Compound  Space group  System  Functional  Result  experimental value
hexagonal N4NbTiZr2  P-6m2  -  r²SCAN  formation energy -1.69 eV/atom  -
trigonal BTa2  P-3m1  -  GGA-PBE  formation energy -0.38 eV/atom  -
coloradoite (HgTe)  -  -  GGA-PBEsol  bulk modulus 42 GPa  bulk modulus = 43 GPa (zincblende)
rock-salt SrTe  -  under biaxial strain of +3.6% in the (111) plane  HSE06@PBE  calculated smallest direct gap 3.115 eV  unstrained SrTe (Fm-3m): smallest direct gap = 3.6 eV (optical spectroscopy)
YNiSb  F-43m  at 2 GPa  PBEsol+SOC  calculated smallest direct gap 1.224 eV  -
W2AlN  P63/mmc  -  GGA-PBE  density of states within about 0.2 eV of the Fermi level 0.500 states/eV per atom  -
cubic In3W  Fm-3m  -  LDA  density of states within about 0.4 eV of the Fermi level 1.067 states/eV per atom  -
rock-salt CZr  -  under 6 GPa  GGA-PBE  bulk modulus 247 GPa  CZr (rock salt, Fm-3m) at ambient pressure: bulk modulus = 223 GPa (single crystal, from measured single-crystal elastic constants)
trigonal CN2NbTi2  P3m1  -  r²SCAN  formation energy -1.47 eV/atom  -
sphalerite (SZn)  -  (001) in-plane biaxial strain of +3%, no out-of-plane cell relaxation  HSE06@PBE  calculated smallest direct gap 3.020 eV  unstrained SZn (sphalerite, F-43m): band gap = 3.6 eV (at Γ)
zinc-blende Si0.5Ge0.5  F-43m  -  PBEsol on HSE06 bands with spin–orbit coupling  electron mobility at 300 K (mean over directions) 875.4 cm²/(V s); electron mobility at 300 K (in the strained plane, on average) 875.4 cm²/(V s); electron mobility at 300 K (normal to the strained plane) 875.4 cm²/(V s); hole mobility at 300 K (mean over directions) 1290 cm²/(V s); hole mobility at 300 K (in the strained plane, on average) 1290 cm²/(V s); hole mobility at 300 K (normal to the strained plane) 1290 cm²/(V s)  -
A15 Nb3Sn  Pm-3n  under biaxial strain of +1% in the (001) plane  GGA-PBEsol  density of states within about 0.2 eV of the Fermi level 1.315 states/eV per atom; mean in-plane stress, positive in tension 1.956 GPa  -